Simulation summary

| crystal | space group | case | method | remark | result | experiment |
|---|---|---|---|---|---|---|
| Mo | - | -0.8% equibiaxial strain in (110) | WC | - | density of electronic states g(E) within roughly 0.2 eV on either side of the Fermi level 0.634 states/eV per atom; Fermi velocity averaged over the Fermi surface 7.864 10⁵ m/s; free-carrier plasma energy averaged over all directions 8.716 eV; directionally averaged resistivity–mean free path product 5.961 10⁻¹⁶ Ω m² | Mo (Im-3m): product of resistivity and mean free path 7.7 10⁻¹⁶ Ω m² (film, 295 K, by Fuchs' model, Fuchs-Sondheimer fit of resistivity against thickness); unstrained Mo (Im-3m): plasma energy 7.2 eV (295 K, Drude fit) |
| GaO | I4/mmm | - | r2SCAN meta-GGA | - | atomic volume 13.7 Å^3/atom | - |
| V2IrC | R3m | +0.5% strain applied along the [11-20] axis | HSE06 hybrid DFT | - | density of electronic states g(E) within roughly 0.2 eV on either side of the Fermi level 0.245 states/eV per atom; Fermi velocity averaged over the Fermi surface 5.037 10⁵ m/s; strain energy 0.414 meV atom⁻¹; uniaxial stress σ (positive in tension) 2.369 GPa | - |
| BeZn2Te3 | P3m1 | at 1.5 gigapascals | r2SCAN meta-GGA | without LO-TO splitting | highest phonon wavenumber at q = 0 (without LO–TO splitting) 475 cm⁻¹ | - |
| CaHfSb2 | R3m | on the lattice of CaTiSb2 | DFT (PBEsol) | - | calculated energy gap 0.00 eV | - |
| Au2Ga2Se3S | Pm | in the Au2Al2Se3S lattice | r2SCAN+D3(BJ) | - | lowest zone-center optical phonon frequency (negative if imaginary) 44.02 cm⁻¹ | - |
| ordered Y2Mg0.5Zn0.5 | P4/mmm | - | HSE06 hybrid DFT | without LO-TO splitting | highest phonon wavenumber at q = 0 (without LO–TO splitting) 237 cm⁻¹ | - |
| Ta2Co | I4/mcm | -3% equibiaxial strain in (001) | r2SCAN+SOC | - | atomic volume 14.7 Å^3/atom | unstrained Ta2Co (I4/mcm): volume 15.49 Å³/atom (diffraction) |
| BeCu2BrCl3 | Cm | - | GFN1-xTB (tight binding) | - | atomic volume 22.3 Å^3/atom | - |
| CdZn3S3Te | P3m1 | - | HSE06 hybrid DFT | without LO-TO splitting | highest phonon wavenumber at q = 0 (without LO–TO splitting) 332 cm⁻¹ | - |
| Sc5FeTe6 | P-31m | - | HSE06 hybrid DFT | - | calculated energy gap 0.00 eV | - |
| Sc4Te3 | R-3m | in the Sc4Se3 lattice | HSE06 hybrid DFT | - | calculated energy gap 0.00 eV | - |